Calculated properties

1. B$_{7}$P$_{2}$N$_{3}$Sb$_{2}$ (R3m, #160): GAM mean atomic volume 11.0 A^3/atom
2. HfTaCSb (P6$_{3}$mc, #186): HISS+SOC mean atomic volume 16.2 A^3/atom
3. PbMgSe2 (R3m): rVV10 elastic tensor component C$_{13}$ 21.75 GPa, elastic tensor component C$_{33}$ 73.45 GPa, elastic tensor component C$_{44}$ 7.00 GPa, polycrystalline Poisson's ratio ν (Hill average) 0.361, isotropic aggregate V$_{P}$ 3.084 km/s, transverse acoustic velocity v$_{T}$ in polycrystalline form 1.439 km/s
4. La$_{4}$NiPt$_{3}$Si$_{4}$ (C2, #5), pressure: 1.5 GPa: r2SCAN meta-GGA lowest zone-center optical phonon frequency (negative if imaginary) 66.68 cm⁻¹
5. Mn$_{3}$Pb (P4mm, #99): r2SCAN meta-GGA DOS within ~0.4 eV of E$_{F}$ 0.715 states/eV per atom, Hill-averaged shear modulus G$_{H}$ 37.70 GPa, E$_{Hill}$ 92.90 GPa, elastic tensor component C$_{11}$ 102.5 GPa, elastic tensor component C$_{12}$ 41.46 GPa, elastic tensor component C$_{13}$ 41.09 GPa
6. VRhCo$_{4}$ (F$\bar{4}$3m, #216): r2SCAN meta-GGA (remark: doubtful) formation enthalpy -0.10 eV/atom
7. Zr$_{2}$Al (I4/mcm, #140), uniaxial strain ∥ [100]: +4.5%: DFT (PBEsol) mean atomic volume 20.6 A^3/atom
8. YAu$_{2}$Si$_{2}$ (I4/mmm, #139), [110]–[001] shear strain: +4.5%: HSE06 hybrid DFT lowest zone-center optical phonon frequency (negative if imaginary) 49.25 cm⁻¹
9. PbZn$_{2}$SeTe$_{2}$ (Cm, #8), in the PbCd$_{2}$SeTe$_{2}$ lattice: r2SCAN meta-GGA lowest zone-center optical phonon frequency (negative if imaginary) 39.44 cm⁻¹, average ε$_{∞}$ 7.818, isotropically averaged refractive index n(λ → ∞) 2.796
10. SbGa$_{3}$Se$_{4}$TeS (Cm, #8): PET-MAD-S 1.6 (machine-learned potential) formation enthalpy -0.49 eV/atom
11. VNbMoP$_{3}$ (R3, #146): r²SCAN+D3(BJ)-ATM DOS within ~0.2 eV of E$_{F}$ 0.484 states/eV per atom
12. GaAl$_{2}$P$_{2}$Sb (I$\bar{4}$m2, #119): PBEsol+D3 electron effective mass 0.35 m₀
13. chalcopyrite CdSiAs$_{2}$ (I$\bar{4}$2d, #122): PET-MAD-S 1.6 (machine-learned potential) (remark: without LO-TO splitting) highest-frequency Γ mode without LO–TO splitting 380 cm⁻¹
14. Sr$_{2}$CdI$_{6}$ (P$\bar{3}$1m, #162): DFT-LDA formation enthalpy -1.64 eV/atom
15. wurtzite CdSe (P6$_{3}$mc, #186), uniaxial strain ∥ [11$\bar{2}$0]: +0.75%: TPSSh calculated energy band gap 1.39 eV; vs observed: unstrained CdSe (P63mc): band gap = 1.75 eV (298 K)
16. alpha-GaN, under biaxial strain of +3% in the (10$\bar{1}$0) plane, other dimensions fixed: HSE06 hybrid DFT (remark: without LO-TO splitting) highest-frequency Γ mode without LO–TO splitting 649 cm⁻¹; vs observed: unstrained GaN (P63mc): highest zone-centre phonon = 692 cm⁻¹ (300 K, inelastic x-ray scattering)
17. Ta5MoSi2 (P-4m2): PET-MAD-S 1.6 (machine-learned potential) lowest zone-center optical phonon frequency (negative if imaginary) 105.6 cm⁻¹
18. CuAuO$_{2}$ (R$\bar{3}$m, #166): MACE-MPA-0 (machine-learned potential) (remark: without LO-TO splitting) highest-frequency Γ mode without LO–TO splitting 552 cm⁻¹
19. HfZrN (Cmmm, #65): DFT (PBEsol) lowest zone-center optical phonon frequency (negative if imaginary) 29.19 cm⁻¹
20. MgCd$_{2}$S$_{3}$ (P3m1, #156), under biaxial strain of -3% in the (0001) plane, other dimensions fixed: r2SCAN meta-GGA lowest zone-center optical phonon frequency (negative if imaginary) 24.20 cm⁻¹, average ε$_{∞}$ 4.815, isotropically averaged refractive index n(λ → ∞) 2.194, birefringence (n$_{e}$ − n$_{o}$) 0.023
21. TaNbCu3Ag3 (P4mm): r2SCAN meta-GGA DOS within ~0.2 eV of E$_{F}$ 0.354 states/eV per atom
22. Cr$_{2}$RhAu$_{5}$ (I4/mmm, #139): DFT (PBEsol) transverse acoustic velocity v$_{T}$ in polycrystalline form 1.825 km/s, Debye temperature from elastic constants 243.9 K
23. wurtzite MgSe, uniaxial strain ∥ [11$\bar{2}$0]: +0.75%: HSE06 hybrid DFT calculated energy band gap 3.64 eV; vs observed: unstrained MgSe (zincblende, F-43m): band gap = 4.0 eV
24. SrCaPt$_{3}$Zn (R3m, #160): HSE06 hybrid DFT (remark: without LO-TO splitting) highest-frequency Γ mode without LO–TO splitting 216 cm⁻¹